First-principles data

At the r2SCAN level, LiCuO (C2/c) (at 2.5 GPa) shows a lattice constant a of 6.375 Å, a lattice constant b of 6.962 Å, a lattice constant c of 6.019 Å, a density of 4.404 g/cm³ and a mean distance to the nearest neighbour of 1.843 Å.

At the MACE-MPA-0 (machine-learned potential) level, EuMnO2 (R-3m) (+2% biaxial strain in the (0001) plane, other dimensions held) (remark: not the ground state) shows an energy relative to the unstrained cell of 8.524 meV/atom and a mean in-plane stress, positive in tension of 4.623 GPa.

According to PBEsol, GaO₃Sc (Cm, No. 8) (on the lattice of GaAlO3) has a mean distance to the nearest neighbour of 1.864 Å and a mean distance from the Sc site to its first shell of neighbours of 1.977 Å.

At the PET-OMat-S (machine-learned potential) level, C15 CaRh₂ (at 10 GPa) shows a lowest optical phonon at the zone centre (negative if imaginary) of 76.64 cm⁻¹.

At the PET-OMAD-S (machine-learned potential) level, AlGa₂N₄Y (Pm, No. 6) shows a formation energy of -0.96 eV per atom.

According to PET-MAD-S 1.6 (machine-learned potential), InMo3 (Fm-3m) has a shear modulus (Hill average) of 34.88 GPa, a Young's modulus (Hill average) of 99.03 GPa, an elastic constant C11 of 217.6 GPa, an elastic constant C12 of 198.3 GPa, an elastic constant C44 of 76.01 GPa and a Poisson's ratio (Hill average) of 0.419.

At the PBEsol level, FeNiP2Br2 (Pm) (at 3 GPa) shows a density of states within about 0.2 eV of the Fermi level of 0.531 states/eV per atom.

According to SevenNet-0 (machine-learned potential), Ge2In2O5 (P-3m1) (remark: doubtful: it includes the strain energy of another functional's geometry) has a formation energy of -1.05 eV per atom.

According to SevenNet-l3i5+D3(BJ) (machine-learned potential), stishovite (O₂Si) (P4₂/mnm, No. 136) (at 6 GPa) has a volume of 7.7 Å³ per atom. In the lab, O2Si (P42/mnm) at ambient pressure shows a volume of 7.76 Å³/atom (diffraction).

According to PBE+D3(BJ), B₂NP (P6̄m2, No. 187) has an elastic constant C44 of 8.46 GPa.

According to PBE, Br₆CdCs₂Pb (Fm3̄m, No. 225) (+1% biaxial strain in the (001) plane) has an electron effective mass of 0.27 electron masses.

According to PBEsol, HgPd₂Ti (Fm3̄m, No. 225) has a density of 11.95 g/cm³, a mean distance to the nearest neighbour of 2.751 Å, a lattice constant a of 6.353 Å and a mean distance from the Hg site to its 8 nearest neighbours of 2.751 Å.

According to r2SCAN, CsNaSe (F4̄3m, No. 216) (remark: doubtful) has a lowest optical phonon at the zone centre (negative if imaginary) of 89.74 cm⁻¹.

At the PBEsol level, AgAl₃CoNi (P3m1, No. 156) shows a density of states within about 0.2 eV of the Fermi level of 0.454 states/eV per atom.

At the PBEsol level, Y2GeSiO7 (C2/m) (C2/m order with 0% unlike pairs) shows an energy relative to the Cm order of -0.789 meV/atom.

According to HSE06@PBE, AgBrClNa (R3m, No. 160) (+1.5% biaxial strain in the (0001) plane) has a calculated smallest direct gap of 3.704 eV.